Computed values

At the PBEsol, with HSE06's band energies level, BeSiSb2 (I-42d) (carriers: holes) shows an acoustic phonons' share of the holes' resistance, to the nearest 5% of 30 % and a holes' density-of-states mass on HSE06's bands of 0.40 mₑ.
At the HSE06 level, ordered Hf0.5Ti0.5Ta2O4N2 (P2_1) shows a computed band gap of 3.22 eV.
According to r2SCAN, Fe2TiSb (iron titanium antimonide) (Fm-3m) has a density of 8.38 g/cm³, an energy above competing phases of 137 meV/atom, a cohesive energy of 4.29 eV/atom and a states at Fermi level of 0.29 per eV per atom.
According to r²SCAN+U, Ba2VWO6 (Fm-3m) has a magnetic moment of 0.00 μB/atom.
According to r2SCAN, intermetallic Fe3Co (P4/mmm) has a shear modulus of 106 GPa and a Young's modulus of 270 GPa.
According to HSE06, ZnCN2 (R-3m) has a computed band gap of 3.43 eV. Experimentally, ZnCN2 (I-42d) has a band gap of 4.32 eV (indirect gap).
According to r2SCAN, HfZrO4 (Cmmm) has a bulk modulus of 220 GPa.
At the r²SCAN+rVV10 level, Li2BeGe (lithium beryllium germanide) (F-43m) shows a shear modulus of 61 GPa and a Young's modulus of 138 GPa.
At the r2SCAN level, LiCaCuSiS4 (P31) shows a least principal strain coefficient in a field along the polar axis of -4.1 pC/N, a largest piezoelectric shear coefficient of 14.5 pC/N, a largest coupling of a shear thickness vibration of 3.9 % and a sensing figure of a clamped film of 4.0 GV/m.
At the r²SCANh level, PrNdW2N6 (praseodymium neodymium tungsten nitride) (R3) shows a static dielectric constant of 65.8.
According to Boltzmann equation in PET-MAD, on a structure that the potential relaxed and DFT didn't, BaNiO3 (barium nickel oxide) (P6_3/mmc) (temperature: 300) has a share of the lattice thermal conductivity that is tunnelling between modes at 300 K by the Boltzmann equation in a learned potential of 0.69 %, a share of the heat-carrying phonons' scattering that is by four-phonon collisions at 300 K by the Boltzmann equation in a learned potential of 12.4 %, a free path beyond which half of the heat is carried at 300 K by the Boltzmann equation in a learned potential of 28.1 nm, a lattice thermal conductivity along a at 300 K by the Boltzmann equation in a learned potential of 3.35 W/(m K), a lattice thermal conductivity along b at 300 K by the Boltzmann equation in a learned potential of 3.35 W/(m K) and a lattice thermal conductivity along c at 300 K by the Boltzmann equation in a learned potential of 47.41 W/(m K).
According to r2SCAN, intermetallic Mg4PtCu (I422) has a bulk modulus of 73 GPa.
According to HSE06, Mg2CrH6 (magnesium chromium hydride) (C2/c) (wavelength: 193) has a refractive index at 193 nm on HSE06's bands of 2.43 and a birefringence at 193 nm on HSE06's bands of 0.324.
According to G0W0 from r²SCAN (with r²SCAN's spin-orbit coupling added), La3Ga5O12 (Ia-3d) has a computed least direct gap by G0W0 with spin-orbit coupling of 5.32 eV and a computed excess of the least direct gap over the band gap by G0W0 with spin-orbit coupling of 0.00 eV.
At the r²SCAN+rVV10, from the Fermi surface level, Ag2Hg (Immm) shows a mean plasma frequency of 8.87 eV.
According to r²SCAN+rVV10, Nb2Ta2C3S2 (P-3m1) has a magnetic moment of 0.00 μB/atom.
At the r2SCAN level, ordered Sn0.5Ge0.5O2 (I4_1md) shows a bulk modulus of 218 GPa.
At the r2SCAN level, the intermetallic TiW3 (010) surface (Immm) shows a surface energy of 3.12 J/m2.
At the r2SCAN level, YRh4B4 (yttrium rhodium boride) (P4_2/n) shows a magnetic moment of 0.00 μB/atom.
According to r2SCAN, Dy12Pb3SnB4 (dysprosium lead tin boride) (Im-3m) (remark: 4f moments left out) has a magnetic moment of 0.00 μB/atom.
At the r2SCAN level, BaMn2As2 (barium manganese arsenide) (I4/mmm) shows a formation energy of -0.99 eV/atom.
At the r2SCAN level, GaBeBO4 (R-3) shows a lattice thermal conductivity in its best direction at 300 K by the Boltzmann equation in r2SCAN of 16.84 W/(m K) and a ratio of the lattice thermal conductivity to the linear expansion at 300 K in r2SCAN of 4.50 MW/m.
At the Meep, on r²SCAN+D4 level, intermetallic WMo6 (R-3m) shows a wire-grid extinction ratio at 365 nm of 40.8 dB and a wire-grid transmittance at 365 nm of 64 %.
According to r²SCAN+rVV10, ordered Sb2Se0.75S2.25 (P-1) has a bulk modulus of 29 GPa.